Formula, Space group, Case, Functional, Remark, Highest-frequency Γ mode without LO–TO splitting [cm^-1], experiment
CoPt8, I4/mmm, -, PBEsol, without LO-TO splitting, 186, -
InB3N4, P-43m, -, PBEsol, without LO-TO splitting, 994, -
Cu3Zr2TiN6, C2/m, -, MACE-MPA-0 (machine-learned potential), without LO-TO splitting, 624, -
TiPtS2Se2, P3m1, -, optB88-vdW, without LO-TO splitting, 327, -
Mg3ZnTe4, P-43m, "(111) biaxial strain, ε = +3%", r2SCAN, without LO-TO splitting, 265, -
PdAgO2, Pmmm, -, BEEF-vdW, without LO-TO splitting, 503, -
GeSi11, P-4m2, -, r2SCAN, without LO-TO splitting, 514, -
TiIrFeGe, I-4m2, -, PBEsol, without LO-TO splitting, 276, -
NiIn2, Fm-3m, "(001) biaxial strain, ε = -1%", SevenNet-l3i5 (machine-learned potential), without LO-TO splitting, 142, -
Mg2CdZnSe4, P3m1, -, PET-OMat-S (machine-learned potential), without LO-TO splitting, 307, -
Li2H4O2BrI, Pmm2, -, r²SCAN+D3(BJ), without LO-TO splitting, 3580, -
rock-salt ZrN, Fm-3m, +4.5% shear strain between [001] and [110], PBEsol, without LO-TO splitting, 503, -
SrLaAu2P2, P-3m1, -2.4% uniaxial strain along [11-20], r2SCAN, without LO-TO splitting, 255, -
LiZnAsO4, I-4, -, r2SCAN, without LO-TO splitting, 817, -
HgB2C8N8, P-3m1, "(0001) biaxial strain, ε = +3%", r²SCAN+D3(BJ), without LO-TO splitting, 2327, -
wurtzite SiC, -, hexagonal wurtzite as starting point, r2SCAN, without LO-TO splitting, 848, "SiC (3-layer polytype, F-43m): highest zone-centre phonon = 795 cm⁻¹ (Raman)"
Ba2SrV2O8, R-3m, -, r2SCAN, without LO-TO splitting, 903, -
Cu2Co2PtNi, P4/mmm, +0.5% biaxial strain in the (001) plane, r2SCAN, without LO-TO splitting, 273, -
Pd3Rh, Pm-3m, using the Pd3Ag cell parameters, r2SCAN, without LO-TO splitting, 195, -
SrCl4, P-1, -, r²SCAN+D3(BJ)-ATM, without LO-TO splitting, 379, -
Nb2CrCu, Fm-3m, -, PET-OMAD-S (machine-learned potential), without LO-TO splitting, 219, -
Fe8Co2GaSn, I4/mmm, -, PET-OMat-S (machine-learned potential), without LO-TO splitting, 283, -
SbSeCl, P63mc, -, rev-vdW-DF2, without LO-TO splitting, 232, -
PbGe2Si5, Cm, -, PBEsol, without LO-TO splitting, 490, -
skutterudite IrSb3, -, "(111) biaxial strain, ε = -2.4%", r2SCAN, without LO-TO splitting, 224, -
Li3Tl, Fm-3m, -, rev-vdW-DF2, without LO-TO splitting, 345, -
YScPdCu, F-43m, -, HSE06, without LO-TO splitting, 206, -
MgAg2TiSe4, I-4, [110]–[001] shear strain: +0.75%, PBEsol, without LO-TO splitting, 319, -
elpasolite Cs2NaInCl6, -, -, PET-OMAD-S (machine-learned potential), without LO-TO splitting, 285, "highest zone-centre phonon = 292 cm⁻¹ (powder, Raman spectroscopy)"
rocksalt ZrC, -, uniaxial [111] strain of -2%, r2SCAN, without LO-TO splitting, 421, "unstrained ZrC (Fm-3m): zone-centre TO phonon = 13 THz (zone-centre optical mode, TO and LO not distinguished)"
PdNi2Ga, P4/mmm, "(110) biaxial strain, ε = -0.8%", r2SCAN, without LO-TO splitting, 271, -
omega-phase Ti, -, uniaxial [1-100] strain of -1.2%, PET-MAD-S 1.6 (machine-learned potential), without LO-TO splitting, 217, -